Mn₃O₂(SO₄) (R3)
functional: r2SCAN+U
rigidity modulus: 14 GPa
Young's modulus E: 38 GPa

Re₂Co₂₁B₆ (Fm3̄m)
functional: r2SCAN
atomic volume: 9.6 Å³ per atom
measured: volume 10.02 Å³/atom (diffraction)

SrLaFeWO₆ (P2₁/m)
functional: r2SCAN+U
total magnetic moment per atom: 0.00 μ_B/atom

FeNiSi (Pnma)
functional: r2SCAN
ρ_calc: 6.93 g cm⁻³
energy above the lowest-energy combination of other phases: 32 meV/atom
cohesion energy: 5.02 eV atom⁻¹
N(EF): 0.33 per eV per atom

gamma-In₂Se₃
functional: HSE06+D3
ΔHf: -0.62 eV atom⁻¹
measured: In2Se3 (phase not stated): formation enthalpy -326.4 kJ/mol (298.15 K)

CoNi₃B₂ (Fmm2)
functional: r2SCAN
ΔHf: -0.24 eV atom⁻¹

ZnCoO2 (Pna21)
functional: r2SCAN+U
atomic volume: 11.9 Å³ per atom

SrAg₂S₂ (100) (I4₁/amd)
functional: r2SCAN
γ_surf: 0.37 J m-2

ScSnSbS₅ (P2₁/m)
functional: HSE06+D3
computed band-gap energy: 1.27 eV

antiperovskite Ca₃BiN
functional: r2SCAN+rVV10
bulk modulus K: 61 GPa

Ir₃Pt₂P₂ (I4₁/amd)
functional: r2SCAN+rVV10
ΔHf: -0.41 eV atom⁻¹

Pd₂ZrO₆ (P3̄1m), no spin
functional: r2SCAN+U
ρ_calc: 6.53 g cm⁻³

SrHfSnS₅ (P2₁/m)
functional: r2SCAN
total magnetic moment per atom: 0.00 μ_B/atom

ZnGaSi₂P₄ (C2)
functional: r2SCAN+rVV10
ΔHf: -0.28 eV atom⁻¹

Bi₂Se₃ (P2₁/m)
functional: r2SCAN+rVV10
atomic volume: 30.6 Å³ per atom
measured: Bi2Se3 (R-3m): volume 28.38 Å³/atom (diffraction)

Mg₂HfAs (P2/m)
functional: r2SCAN+rVV10
atomic volume: 21.1 Å³ per atom